Calculated properties

Crystal; Space group; System; Theory; Remark; Result; measured
orthorhombic Sn2Cu; Cmmm, #65; -; PW91; -; N(E) within ~0.2 eV of EF 0.441 states/eV per atom; -
RbMgF3; Pm-3m; on the lattice of CsMgF3; HSE06@PBE; -; calculated E_gap 8.90 eV; -
GaSe; -; freestanding sheet; r2SCAN; -; calculated minimum direct energy gap 2.551 eV; -
tetragonal ZnLiSb; P4/nmm, #129; (100) in-plane biaxial strain of +1.5%, no out-of-plane cell relaxation; PBE; -; strain energy Es 1.369 meV per atom; -
orthorhombic PtMnTe2; Imm2, #44; +3.6% biaxial strain parallel to (001); PBE; -; total magnetic moment per atom 0.93 Bohr magnetons per atom; -
β-tridymite SiO2; P63/mmc; -; PBEsol; -; effective mass of electrons 0.59 m₀; SiO2 (amorphous): electron mass 0.5 m_e (film, tunnelling effective mass, thermally grown thin oxide, Fowler-Nordheim tunnelling)
In4TeSeS2; P3m1; +1.5% biaxial strain in the (0001) plane; HSE03; doubtful: the step to a band edge, which was taken from another method's bands, may not hold here; calculated minimum direct energy gap 0.586 eV; -
PbCdO2; -; freestanding sheet, under an in-plane biaxial strain of -2%; rev-vdW-DF2; -; calculated minimum direct energy gap 2.413 eV; -
rhombohedral Mo3WNb3; R3m, #160; -; PET-OMAD-S (machine-learned potential); -; E_form 0.33 eV atom⁻¹; -
orthorhombic Ta3CN2; Amm2, #38; -1.5% biaxial strain parallel to (001); MACE-MPA-0 (machine-learned potential); -; "strain energy Es 5.462 meV per atom; average in-plane stress (σxx + σyy)/2 (tensile > 0) -5.231 GPa"; -
VZr3S8; -; freestanding sheet; PBE; -; total magnetic moment per atom 0.08 Bohr magnetons per atom; -
orthorhombic perovskite TiBaO3; -; -; PBEsol+U; doubtful; hole effective mass (harmonic mean over directions) 1.179 m₀; -
tetragonal Sn2LaKO6; P4/mmm, #123; +1% biaxial strain parallel to (110); LDA; -; "strain energy Es 2.372 meV per atom; average in-plane stress (σxx + σyy)/2 (tensile > 0) 3.121 GPa"; -
layered hexagonal AlN; P6_3/mmc, #194; at 10 GPa; LDA (VWN); -; calculated minimum direct energy gap 3.709 eV; AlN (F-43m): smallest direct gap 5.93 eV (film, spectroscopic ellipsometry)
Ag2GeO3; Cmc21; -; PBEsol; -; average volume per atom 14.0 A^3/atom; -
bixbyite Al2O3; Ia-3, #206; -; r2SCAN; -; "ρ_calc 3.869 g/cc; average nearest-neighbor distance 1.857 Å; length of lattice vector a 8.880 Å; average of the 6 shortest interatomic distances from the Al site 1.915 Å"; Al2O3 (phase not stated): density 3980 kg/m³, or 3.98 g/cm³ (ceramic, 99.5% Al2O3)